{"compound": "Mo1 Se1 Te1", "system": "neutral tellurium on the selenium site in a sheet, 36-atom cell, from the pure elements", "method": "MACE-MPA-0 (machine-learned potential)", "E_form [eV]": 0.43}
{"compound": "WSSe", "space_group": "R3m", "method": "HSE06@PBE", "theoretical minimum direct band gap [eV]": 2.337, "measured": "WSSe (alloy, P63/mmc): optical gap 1.77 eV (1 layer, micro-photoluminescence peak)"}
{"compound": "Fe2 Ni1", "space_group": "I4/mmm", "system": "(110) facet, 3.5 Å film", "method": "DFT (PBEsol)", "mean nearest-neighbor separation [Å]": 2.382, "film thickness measured between the outermost atomic centers [Å]": 1.660, "shortest nearest-neighbor distance [Å]": 2.356}
{"compound": "Ge2 Si1 Sn1", "space_group": "Pmn21", "method": "DFT (PBE)", "remark": "doubtful: the gap is so narrow that the bands may be crossed or inverted", "theoretical minimum direct band gap [eV]": 0.153}
{"compound": "hydrophilite (CaCl2)", "system": "selenium substituting for chlorine, 1 in 16", "method": "DFT (PBEsol)", "net spin magnetisation per cell [μ_B]": 1, "highest spin magnetic moment among all atomic sites [μ_B]": 0.507}
{"compound": "B1 La1 N1 Ni1", "space_group": "P4/nmm", "system": "(100) facet, 5.6 Å film", "method": "DFT (r2SCAN)", "remark": "doubtful: it includes the strain energy of another functional's geometry", "specific surface energy [J m⁻²]": 1.70}
{"compound": "Cd1 Pb1 Te2", "space_group": "R-3m", "system": "neutral cadmium on the tellurium site, 28-atom cell, from the pure elements", "method": "DFT (r2SCAN)", "E_form [eV]": 2.05}
{"compound": "Ba2 Co1 Hg1 O4", "space_group": "P4/mmm", "method": "DFT (PBEsol)", "magnetization M [μ_B/atom]": 0.24}
{"compound": "Hf1 O8 Si2 Sn1", "space_group": "I-4m2", "method": "SevenNet-0 (machine-learned potential)", "V/N [Å³/atom]": 11.1}
{"compound": "alpha-ZrSi", "method": "DFT (PBEsol)", "DOS within ~0.2 eV of E_F [states/eV per atom]": 0.265}
{"compound": "trigonal Te", "space_group": "P3121", "system": "(10-11) surface, 19.2 Å film", "method": "HSE06+D3(BJ)", "theoretical band-gap energy [eV]": 0.00, "measured": "bulk Te (P3121): band gap 0.34 eV (300 K)"}
{"compound": "MnP-type NiSi", "space_group": "Pnma", "system": "(100) surface, 7.8 Å film", "method": "DFT (PBE)", "work function φ [eV]": 4.84, "measured": "NiSi (Pnma): work function 4.84 eV (approximate value)"}
{"compound": "Au1 In1 Ni1 Sn1", "space_group": "P3m1", "method": "vdW-DF2", "DOS within ~0.2 eV of E_F [states/eV per atom]": 0.554, "mean carrier speed at the Fermi energy [10⁵ m/s]": 7.109}
{"compound": "SeS2", "space_group": "C2", "method": "PBE+D4", "electron band mass [m_e]": 0.31}
{"compound": "tetragonal LaC2", "space_group": "I4/mmm", "system": "(001) surface, 16.3 Å film", "method": "r2SCAN+D3(BJ)", "remark": "doubtful: it includes the strain energy of another functional's geometry", "specific surface energy [J m⁻²]": 1.06}
{"compound": "PtCu2", "space_group": "P21/m", "method": "SCAN", "remark": "doubtful: it includes the strain energy of another functional's geometry", "E_form [eV atom⁻¹]": -0.16}
{"compound": "L12 Au3Ni", "system": "(111) facet, 6.9 Å film", "method": "DFT (PBE)", "remark": "doubtful", "DOS within ~0.2 eV of E_F [states/eV per atom]": 0.699}
{"compound": "Ge1 Sn1", "space_group": "F-43m", "system": "(110) facet, 10.8 Å film, hydrogen-capped", "method": "DFT (PBEsol)", "theoretical minimum direct band gap [eV]": 0.546}
{"compound": "As2 Cd1 Sn1", "space_group": "R-3m", "system": "(11-20) facet, 4.0 Å film", "method": "DFT (PBEsol)", "theoretical band-gap energy [eV]": 1.13, "measured": "bulk As2 Cd1 Sn1 (chalcopyrite, I-42d): band gap 0.26 eV"}
{"compound": "reidite (ZrSiO4)", "space_group": "I41/a", "system": "(001) surface, 8.0 Å film", "method": "DFT (LDA)", "remark": "doubtful: it includes the strain energy of another functional's geometry", "specific surface energy [J m⁻²]": 1.39}
{"compound": "As1 In3 Sb2", "space_group": "I-4m2", "method": "HSE03", "theoretical band-gap energy [eV]": 0.00}
{"compound": "Ge1 N4 Si2", "space_group": "Pm", "system": "oxygen substituting for nitrogen (site 5 of 8), 1 in 16", "method": "vdW-DF-C09", "remark": "doubtful: it includes the strain energy of another functional's geometry", "substitutional energy [eV]": 0.10}
{"compound": "rock salt HfC", "space_group": "Fm-3m", "method": "DFT (PBEsol)", "V/N [Å³/atom]": 12.2}
{"compound": "Nb2 O8 Sc1 Y1", "space_group": "P2", "method": "MACE-MPA-0 (machine-learned potential)", "elastic Debye temperature θ_D [K]": 374.6}
{"compound": "S2 Sn1", "space_group": "Fd-3m", "system": "(001) facet, 7.8 Å film", "method": "MACE-MPA-0+D3(BJ) (machine-learned potential)", "specific surface energy [J m⁻²]": 0.56}
{"compound": "B2 N1 P1", "space_group": "P3m1", "method": "DFT (LDA)", "theoretical width of the largest electronic gap close to E_F [eV]": 0.202, "theoretical E_gap (HOMO-LUMO) [eV]": 0.202}
{"compound": "Ge1 Si2", "space_group": "P3m1", "method": "DFT (LDA)", "theoretical band-gap energy [eV]": 0.48}
{"compound": "wurtzite MgSe", "space_group": "P63mc", "system": "(10-10) surface, 7.3 Å film", "method": "DFT (PBEsol)", "ionization potential (IP) [eV]": 6.33}
{"compound": "Hf1 N3 Ti2", "space_group": "P-3m1", "system": "(10-10) facet, 10.6 Å film", "method": "DFT (PBEsol)", "DOS within ~0.2 eV of E_F [states/eV per atom]": 0.461}
{"compound": "Nb1 O8 V3", "space_group": "Cmmm", "system": "neutral vacancy on the oxygen sublattice (site 2 of 3), 24-atom cell, from the pure elements", "method": "r2SCAN+rVV10", "remark": "doubtful: it includes the strain energy of another functional's geometry", "E_form [eV]": 4.56}
{"compound": "Sn4Se7S", "space_group": "R3m", "method": "DFT (PBE)", "electron band mass [m_e]": 0.35}
{"compound": "MgGeAsP", "space_group": "I212121", "method": "DFT (PBE)", "mean interatomic distance between arsenic and its 4 nearest neighbouring atoms [Å]": 2.540}